## Ag1 As1 Cs2 in Cmcm, neutral Cs interstitial, 32-atom cell
SCAN results
theoretical widest gap near the Fermi level: 1.205 eV
theoretical gap between filled and empty levels: 0.000 eV

## Co1 K2 Pd2 S4 in Fmmm, (110) slab, 7.9 Å film
DFT-r2SCAN results
magnetic moment: 0.3 μB per atom

## Cl6 K2 Sc1 Tl1 in R3, K-site Rb (site 1 of 2), 1 in 8
PET-OMat-S (machine-learned potential) results
substitution energy: 0.0 eV

## MoSi2-type Cr2Al, Al-site Be, 20% Be
DFT-PBEsol results
density of states within about 0.4 eV of the Fermi level: 0.776 states/eV per atom

## C1 Si7 in Pm, Si-site As (site 2 of 7), 1 in 28
AM05 results
density of states within about 0.4 eV of the Fermi level: 0.154 states/eV per atom

## Au2 Ga1 Zr1 in Fm-3m, (110) slab, 4.6 Å film
PBEsol+SOC results
theoretical band gap: 0.0 eV

## Fe2 Mn1 Ni2 in R-3m, (0001) slab, 4.0 Å film
DFT-HSE06 results
theoretical band gap: 0.0 eV

## Al1 Au1 in I4/mcm, (101) slab, 10.5 Å film
PBEsol+D3(BJ) results
work function: 4.0 eV

## Pd2 Pt1 Sn3 Y3 in P31m, neutral antisite Pt on the Pd sublattice, 27-atom cell
DFT-HSE06 results
density of states within about 0.4 eV of the Fermi level: 0.290 states/eV per atom

## Cd1 Pb3 S4 in Pm-3m
BLYP results
formation energy: -0.6 eV per atom

## Y6PdBi2 in P-62m, (10-10) surface, 7.2 Å film
DFT-r2SCAN results
work function: 3.1 eV

## A15 V3Ir in Pm-3n, Li substituting for Ir, 1 in 8
DFT-r2SCAN results
density of states within about 0.4 eV of the Fermi level: 0.787 states/eV per atom

## Zr2Ni7 in C2/m
DFT-HSE06 results
remark: doubtful: it includes the strain energy of another functional's geometry
formation energy: -0.3 eV per atom
experiment: formation enthalpy -366 kJ/mol (by direct synthesis calorimetry)

## Ca1 Pt2 Sc1 Ti1 in I-4m2, (100) slab, 13.1 Å film
DFT-PBEsol results
work function: 3.5 eV

## Al3 Y4 Zn1 in P4/mmm, (110) slab, 12.4 Å film
DFT (LDA) results
remark: doubtful: it includes the strain energy of another functional's geometry
surface energy: 1.4 J/m²

## Mo1 Se3 Te1 V1 in Imm2
HSE06+D3(BJ) results
magnetic moment: 0.2 μB per atom

## TiAl5 in C2/m, (010) surface, 12.8 Å film
rev-vdW-DF2 results
density of states within about 0.2 eV of the Fermi level: 0.578 states/eV per atom

## stannous oxide in Pca21, two-dimensional crystal, 1 layer
r2SCAN+SOC results
electron effective mass: 0.73 electron masses

## Ni4 P4 Ti5 in P-1, Ni-site Pt, 1 in 8
BLYP results
density of states within about 0.4 eV of the Fermi level: 0.684 states/eV per atom

## Ge2 Pd1 Rh1 Sr1 in P4/nmm, neutral N interstitial, 30-atom cell, from the pure elements
r2SCAN+SOC results
remark: doubtful: it includes the strain energy of another functional's geometry
formation energy: 0.9 eV

## In1 Se2 Y1 in R3m
PET-OMat-S (machine-learned potential) results
volume: 29 Å³ per atom

## TiNbMo4Ru2 in R-3m, (11-20) surface, 4.4 Å film
HISS results
work function: 4.4 eV

## Ga2 Ni1 Rh3 in P-3m1, (11-20) slab, 4.2 Å film
DFT-r2SCAN results
work function: 4.8 eV

## ilmenite-type CuVO3 in R-3, vanadium-site Pb, 1 in 8
DFT-r2SCAN results
substitution energy: 6.4 eV

## La5 Pb3 Se1 in P63/mcm, neutral Pb vacancy, 36-atom cell, from the pure elements
DFT-PBEsol results
formation energy: 2.8 eV

## potassium hydrogen sulfide in R3m, (11-20) slab, 12.3 Å film
DFT-HSE06 results
ionization energy: 5.5 eV

## ordered Cd0.75Hg0.25O in Pmn21, (010) slab, 12.7 Å film
DFT-PBEsol results
surface energy: 0.7 J/m²

## Cd1 Se3 Zn2 in P3m1
DFT (LDA) results
theoretical widest gap near the Fermi level: 0.527 eV
theoretical gap between filled and empty levels: 0.527 eV

## Ca3YPt4 in I4/mmm, neutral Pt vacancy, 32-atom cell, from the pure elements
r2SCAN+SOC results
remark: doubtful: it includes the strain energy of another functional's geometry
formation energy: 1.4 eV

## Ge2 Hf2 Pd1 in P4/mbm, (100) slab, 9.8 Å film
DFT-HSE06 results
work function: 3.6 eV

## ordered Mg2PtIn0.5Al0.5 in P-6m2
HSEsol results
theoretical band gap: 0.0 eV

## orthorhombic Ti3Sn, (110) slab, 10.0 Å film
DFT-PBEsol results
density of states within about 0.2 eV of the Fermi level: 1.349 states/eV per atom